DFT-LDA predicts that the SiSn (10-10) surface (P-3m1, No. 164) (d_slab = 14.7 Å, hydrogen termination) has a VBM depth below vacuum of 4.5 eV.

DFT-LDA predicts that the TlSe-type thallium indium ditelluride (101) surface (8.1 Å thin film) has a VBM depth below vacuum of 5.0 eV.

r2SCAN meta-GGA predicts that the (0001) face of cadmium(II) oxide (CdO) (P6_3/mmc, No. 194) (7.1 Å thin film) has a VBM depth below vacuum of 5.4 eV.

HSE06+D3 predicts that a sheet of NbS2H (R3m) (1 layer) has a VBM depth below vacuum of 7.2 eV.

DFT (PBEsol) gives the (100) surface of Ba2ThAg2Se5 (C2/m) (6.3 Å film) a VBM depth below vacuum of 3.7 eV.

rVV10 predicts that a two-dimensional crystal of In2Po5 (C2/m, No. 12) (N = 2 layers) has a VBM depth below vacuum of 4.8 eV.

rVV10 gives a neutral Te-on-Se antisite in a sheet of Sb2SeTe2 (20-atom cell) (remark: doubtful) a VBM depth below vacuum of 5.3 eV.

r2SCAN meta-GGA gives the Rb4Au2O (010) surface (C2/m, No. 12) (6.5 Å thin film) a VBM depth below vacuum of 3.0 eV.

HSE12 predicts that a two-dimensional crystal of rhenium ditelluride (ReTe2) (P-1, No. 2) (N = 2 layers) has a VBM depth below vacuum of 5.0 eV.

DFT (PBEsol) predicts that the Ag2CdSiS2Se2 (110) surface (Fmm2, No. 42) (8.5 Å thin film) has a VBM depth below vacuum of 5.6 eV.

HISS predicts that a sheet of Pb3CdSSe3 (remark: doubtful) has a VBM depth below vacuum of 5.1 eV.

r2SCAN meta-GGA predicts that the BaGaAlTe4 (100) surface (P4/nbm, No. 125) (4.2 Å thin film) has a VBM depth below vacuum of 5.4 eV.

HSE06 hybrid DFT predicts that the Rb2LiCoCl6 (11-20) surface (P-3m1, No. 164) (6.8 Å thin film) has a VBM depth below vacuum of 7.4 eV.

HSE06 hybrid DFT predicts that the In4S3Se3 (100) surface (C2, No. 5) (9.8 Å thin film) has a VBM depth below vacuum of 6.3 eV.

r²SCAN+D3(BJ) predicts that the ScAgTe2 (001) surface (P-42_1m, No. 113) (9.1 Å thin film) has a VBM depth below vacuum of 5.5 eV.

r²SCAN+D3(BJ) gives a two-dimensional crystal of zirconium diselenide (ZrSe2) (R-3m, No. 166) (N = 3 layers) a VBM depth below vacuum of 5.9 eV. Experiment gives ZrSe2 (P-3m1) an ionisation energy of 6.12 eV (single crystal, (001) face, photoemission).

HSEsol predicts that the (11-20) surface of CsICl6 (R-3m) (20.0 Å film) has a VBM depth below vacuum of 7.7 eV.

mBEEF predicts that a sulfur-on-selenium substitution (site 1 of 3) in a sheet of W2Se3Te (16.7% S-doped) (remark: doubtful) has a VBM depth below vacuum of 5.5 eV.

HISS gives the (001) surface of MgCdO2 (Pmmn) (12.8 Å film) a VBM depth below vacuum of 5.8 eV.

MS2 predicts that the (10-11) face of potassium calcium bromide (KCaBr3) (R-3, No. 148) (12.5 Å thin film) has a VBM depth below vacuum of 6.4 eV.

HISS predicts that the Mg2ZnN2 (100) surface (C2/m, No. 12) (18.5 Å thin film) has a VBM depth below vacuum of 5.3 eV.

HSE06 hybrid DFT gives the (11-20) surface of MgBe2Zn2S5 (R3m) (3.7 Å film) a VBM depth below vacuum of 7.1 eV.

mBEEF predicts that the Ga6P2As3Sb (010) surface (Cm, No. 8) (6.0 Å thin film) has a VBM depth below vacuum of 5.6 eV.

HISS gives an arsenic-on-sulfur substitution (site 2 of 2) in a sheet of ZrS2I2 (1/12 substitution) a VBM depth below vacuum of 6.4 eV.

DFT (PBEsol) predicts that the NaRaIrH6 (110) surface (F-43m, No. 216) (5.6 Å thin film) has a VBM depth below vacuum of 4.4 eV.

HSE06 hybrid DFT predicts that the (010) surface of Sc2S3 (C2/c) (16.3 Å film) has a VBM depth below vacuum of 6.3 eV.

DFT-LDA gives the (11-20) face of cesium tribromide (CsBr3) (R-3m, No. 166) (12.8 Å thin film) a VBM depth below vacuum of 6.5 eV.

rVV10 predicts that a two-dimensional crystal of BiSb2GaSe6 (Cm, No. 8) (number of layers: 1) (remark: doubtful) has a VBM depth below vacuum of 5.6 eV.

r²SCAN+D3(BJ) gives the Y2Ge3N4O3 (100) surface (P-42_1m, No. 113) (3.9 Å thin film) a VBM depth below vacuum of 4.9 eV.

HSE06 hybrid DFT gives a (001) thin film of ferrous fluoride (FeF2) (thickness ≈ 10 Å) (remark: not the ground state; doubtful: the result may owe much to the strain of another method's geometry) a VBM depth below vacuum of 6.1 eV.

GAM gives a two-dimensional crystal of GaTeSiAs (P3m1, No. 156) (N = 3 layers) (remark: doubtful) a VBM depth below vacuum of 5.2 eV.

EV93 gives a sheet of HfZrS2Se2 a VBM depth below vacuum of 5.6 eV.